First-principles data

[r2SCAN] tetragonal SnZr2Ba3O9 (P4/mmm), at 4 GPa: cell length a = 4.158 Å, lattice parameter c = 12.41 Å, mass density = 6.633 g/cm³, average distance from each atom to its closest neighbor = 2.237 Å, mean distance d_avg of the 6 nearest atoms from the Zr site = 2.082 Å
[PBEsol] FeNiB2 (I-4m2): cell length a = 2.926 Å, lattice parameter c = 14.55 Å, mass density = 7.256 g/cm³, average distance from each atom to its closest neighbor = 1.939 Å
[PBE+U] orthorhombic AuEuSiGe2 (Cmmm): cell length a = 4.437 Å, unit-cell edge length b = 22.84 Å, lattice parameter c = 4.335 Å
[rev-vdW-DF2] orthorhombic InB7N8 (Amm2): cell length a = 2.596 Å, unit-cell edge length b = 12.82 Å, lattice parameter c = 9.373 Å, mass density = 3.222 g/cm³, average distance from each atom to its closest neighbor = 1.482 Å, shortest N nearest-neighbour distance = 1.349 Å
[r2SCAN] beta-manganese pyrovanadate (C2/m), +1% biaxial strain in the (100) plane (remark: doubtful): cell length a = 6.328 Å, maximum distance from Mn to its first-shell neighbors = 2.194 Å; vs experiment: Mn2V2O7 (beta, monoclinic, C2/m): a = 6.713, b = 8.725, c = 4.969 Å (diffraction, on the paper's own axes)
[PBE] C15 V2Ta: cell length a = 7.132 Å, mass density = 10.36 g/cm³, average distance from each atom to its closest neighbor = 2.667 Å, shortest Ta nearest-neighbour distance = 2.957 Å, maximum distance from Ta to its first-shell neighbors = 3.088 Å; vs experiment: a = 7.16 Å (diffraction)
[PBE] Ge2N2O (Cmc21), -2% biaxial strain in the (010) plane: cell length a = 9.270 Å, unit-cell edge length b = 5.896 Å, lattice parameter c = 5.089 Å, mass density = 4.519 g/cm³, average distance from each atom to its closest neighbor = 1.808 Å, shortest O nearest-neighbour distance = 1.788 Å; vs experiment: Ge2N2O (Cmc21): a = 9.312, b = 5.755, c = 5.105 Å (time-of-flight neutron diffraction, on the paper's own axes)
[PBE] K6O2BrI (P4/mmm): cell length a = 5.331 Å, lattice parameter c = 10.66 Å, mass density = 2.594 g/cm³, average distance from each atom to its closest neighbor = 2.877 Å
[PBE] monoclinic AgW4Ta3 (Pm), +0.5% uniaxial strain along [010]: cell length a = 2.758 Å, unit-cell edge length b = 4.678 Å, lattice parameter c = 10.61 Å, mass density = 16.89 g/cm³, average distance from each atom to its closest neighbor = 2.742 Å, shortest W nearest-neighbour distance = 2.697 Å
[PBEsol] tetragonal Ga2Co6Mn3Si (I4/mmm), +0.5% biaxial strain in the (001) plane: cell length a = 3.976 Å, lattice parameter c = 16.79 Å, mass density = 8.585 g/cm³, average distance from each atom to its closest neighbor = 2.415 Å, shortest Ga nearest-neighbour distance = 2.440 Å, maximum distance from Ga to its first-shell neighbors = 2.459 Å
[r2SCAN] Th2MnN3 (C2/m): cell length a = 5.232 Å, unit-cell edge length b = 12.70 Å, lattice parameter c = 3.594 Å, mass density = 10.72 g/cm³, average distance from each atom to its closest neighbor = 2.137 Å, lattice angle β of the conventional cell = 133.3 deg; vs experiment: Th2MnN3 (Immm): density = 10.796 g/cm³ (from lattice constants)
[PBE+U] orthorhombic VNiTlO4 (Pnma): cell length a = 9.342 Å, unit-cell edge length b = 3.080 Å, lattice parameter c = 10.97 Å
[PBE+D3(BJ)] epsilon-indium monoselenide (P-6m2): cell length a = 4.037 Å, lattice parameter c = 16.62 Å, mass density = 5.487 g/cm³, average distance from each atom to its closest neighbor = 2.662 Å; vs experiment: a = 4.005, c = 16.64 Å (X-ray diffraction); InSe (phase not stated): density = 5560 kg/m³
[PBE+U] MnHg4O5 (P3m1): cell length a = 3.659 Å, lattice parameter c = 30.43 Å
[r2SCAN] rhombohedral WHfCN (R3m): cell length a = 3.153 Å, lattice parameter c = 15.44 Å, mass density = 14.55 g/cm³, average distance from each atom to its closest neighbor = 2.195 Å
[PBE+U] Sr4RuCrO8 (Cmmm): cell length a = 5.529 Å, unit-cell edge length b = 12.73 Å, lattice parameter c = 5.529 Å
[PBEsol] monoclinic InAu3Sb (P2/m): cell length a = 5.875 Å, unit-cell edge length b = 4.802 Å, lattice parameter c = 7.652 Å, mass density = 12.74 g/cm³, average distance from each atom to its closest neighbor = 2.772 Å, lattice angle β of the conventional cell = 92.23 deg
[LDA] orthorhombic AgYS2O8 (Amm2), at 10 GPa: cell length a = 6.574 Å, unit-cell edge length b = 6.607 Å, lattice parameter c = 6.038 Å, mass density = 4.925 g/cm³, average distance from each atom to its closest neighbor = 1.583 Å, mean distance d_avg of the 6 nearest atoms from the Ag site = 2.312 Å
[PBE] Ti4Co5Pt (P4/mmm): cell length a = 3.027 Å, lattice parameter c = 14.28 Å, mass density = 8.650 g/cm³, average distance from each atom to its closest neighbor = 2.502 Å, shortest Pt nearest-neighbour distance = 2.700 Å, maximum distance from Pt to its first-shell neighbors = 3.027 Å
[PBEsol] hexagonal NiMg2: cell length a = 5.141 Å, lattice parameter c = 13.07 Å, mass density = 3.573 g/cm³, average distance from each atom to its closest neighbor = 2.616 Å, shortest Ni nearest-neighbour distance = 2.570 Å, maximum distance from Ni to its first-shell neighbors = 2.655 Å; vs experiment: a = 5.19, c = 13.21 Å (NiMg2 type), density = 3.46 g/cm³ (NiMg2 type)
[PBE] monoclinic RuPt5Ge2Si (Pm), -1% biaxial strain in the (100) plane: cell length a = 6.474 Å, unit-cell edge length b = 3.718 Å, lattice parameter c = 6.403 Å, mass density = 14.99 g/cm³, average distance from each atom to its closest neighbor = 2.435 Å, shortest Si nearest-neighbour distance = 2.346 Å
[PBEsol] cubic Lu2MgS4 (Fd-3m): cell length a = 10.86 Å, mass density = 5.212 g/cm³, average distance from each atom to its closest neighbor = 2.518 Å, shortest Mg nearest-neighbour distance = 2.465 Å, maximum distance from Mg to its first-shell neighbors = 2.465 Å; vs experiment: a = 10.949 Å (diffraction)
[r2SCAN] hexagonal InAu2 (P63/mmc), at 5 GPa: cell length a = 4.725 Å, lattice parameter c = 5.700 Å, mass density = 15.33 g/cm³, average distance from each atom to its closest neighbor = 2.769 Å, shortest In nearest-neighbour distance = 2.728 Å, maximum distance from In to its first-shell neighbors = 3.078 Å
[PBE] tetragonal Bi4Mn2CaSr (P4mm) (remark: not the ground state): cell length a = 4.591 Å, lattice parameter c = 10.95 Å, mass density = 7.728 g/cm³, average distance from each atom to its closest neighbor = 3.087 Å